Computed values

1. Xe (space group Im-3m): rev-vdW-DF2 calculated band gap 5.99 eV [experimental value: Xe (Fm-3m): band gap = 9.3 eV (exciton series limit in absorption and reflection)]
2. UPd2Si2 (space group I4/mmm): DFT (PBEsol) lattice constant a 3.996 Å, lattice constant c 10.25 Å, density 10.29 g/cm³, mean distance to the nearest neighbour 2.505 Å [experimental value: a = 4.23, c = 9.873 Å (diffraction)]
3. LaAu3Al2 (space group P6/mmm): DFT (PBEsol) (remark: without LO-TO splitting) highest zone-center phonon 313 cm-1
4. CoNiAl2 (space group Fm-3m): PET-OMat-S (machine-learned potential) (remark: without LO-TO splitting) highest zone-center phonon 340 cm-1
5. LiAlO2 (space group I-42d), I-42d-ordered: hybrid DFT (HSE06) lattice constant a 6.235 Å, lattice constant b 6.235 Å, lattice constant c 8.317 Å, density 2.708 g/cm³, mean distance to the nearest neighbour 1.823 Å [experimental value: LiAlO2 (γ, P41212): density = 2.605 g/cm³]
6. Mg4CuPdGe2 (space group P-6m2): DFT (r2SCAN) lattice constant a 4.333 Å, lattice constant c 8.698 Å, density 4.844 g/cm³, mean distance to the nearest neighbour 2.685 Å, shortest distance from Pd to its first shell of neighbours 2.501 Å, longest distance from Pd to its first shell of neighbours 2.501 Å
7. CdGePSb (space group I212121): hybrid DFT (HSE06) calculated band gap 0.51 eV
8. TiCoNi2Al4 (space group P4/mmm): PET-OMat-S (machine-learned potential) formation energy -0.51 eV/atom
9. FeNi9Cu2 (space group P4/mmm), under uniaxial strain of +2.4% in the [001] direction: PET-OMat-S (machine-learned potential) volume 11.0 Å³/atom
10. ScIrCoGe (space group F-43m), at 20 GPa: SCAN+rVV10 density of states within about 0.2 eV of the Fermi level 0.255 states/eV per atom, mean Fermi velocity 5.480 10⁵ m/s, spin polarisation near the Fermi level 88.46 %, largest spin moment on one atom 1.258 μB
11. Li2ZnSiTe4 (space group I-4): DFT (PBEsol) elastic Debye temperature 177.5 K
12. BeO (space group P42/mnm), +2% biaxial strain in the (100) plane: DD-RSH-CAM calculated band gap 11.10 eV [experimental value: unstrained BeO (wurtzite, P63mc): band gap = 10.63 eV (77 K, direct)]